PBE0 gives MgTe in P-3m1 a calculated minimum direct band gap of 3.341 eV. Measurements on MgTe (F-43m) find a band gap of 3.5 eV (quoted in the Experimental column of Table 1).